{"formula": "hexagonal BN", "case": "-1% biaxial strain in the (0001) plane", "xc": "non-SCC DFTB+LJ (tight binding)", "mean electron effective mass [m_e]": 0.55}
{"formula": "Ti2N2O", "sg": "Cmc21, No. 36", "case": "+1% uniaxial strain along [100]", "xc": "DFT-LDA", "energy relative to the unstrained cell [meV/atom]": 0.540, "uniaxial stress, positive in tension [GPa]": 1.100}
{"formula": "Mg4ZnO5", "sg": "R-3m, No. 166", "xc": "vdW-DF", "mean electron effective mass [m_e]": 0.39}
{"formula": "NdSn2Pb", "sg": "P4/mmm", "xc": "DFT (PBE)", "density of states within about 0.2 eV of the Fermi level [states/eV per atom]": 1.748, "spin polarisation near the Fermi level [%]": 69.69, "largest spin moment on one atom [μB]": 3.152}
{"formula": "wurtzite CdSe", "sg": "P63mc, No. 186", "case": "+2% uniaxial strain along [0001], other dimensions held", "xc": "PBEsol0", "calculated smallest direct gap [eV]": 1.832, "measured": "unstrained CdSe (hexagonal, P63mc): band gap = 1.75 eV"}
{"formula": "Hf2Ti3VN6", "sg": "Cm", "case": "+0.5% uniaxial strain along [001]", "xc": "DFT (PBEsol)", "longest distance from Hf to its first shell of neighbours [Å]": 2.243, "mean transverse strain [%]": -0.121}
{"formula": "WRuO4", "sg": "Cmmm, No. 65", "case": "+2.4% biaxial strain in the (001) plane", "xc": "PET-MAD-S 1.6 (machine-learned potential)", "energy relative to the unstrained cell [meV/atom]": 12.56, "mean in-plane stress, positive in tension [GPa]": 8.171}
{"formula": "La2YLuO6", "sg": "Pm, No. 6", "case": "-1% uniaxial strain along [001]", "xc": "PBE0@PBE", "calculated band gap [eV]": 6.6}
{"formula": "Ta2MoN3", "sg": "P-6, No. 174", "xc": "WC", "remark": "doubtful: it includes the strain energy of another functional's geometry", "formation energy [eV/atom]": -1.0}
{"formula": "ScPO4", "sg": "I-4, No. 82", "case": "+2.4% biaxial strain in the (001) plane", "xc": "HSEsol", "calculated band gap [eV]": 6.7, "measured": "unstrained ScPO4 (I41/amd): optical gap = 7.5 eV (powder, exciton peak in VUV luminescence excitation spectrum)"}
{"formula": "Sn2Si3Ge5", "sg": "Imm2, No. 44", "case": "+1.5% uniaxial strain along [010]", "xc": "GFN1-xTB (tight binding)", "volume [Å³/atom]": 25}
{"formula": "ScFe2P2", "sg": "P4/nmm, No. 129", "xc": "DFT (PBE)", "volume [Å³/atom]": 13}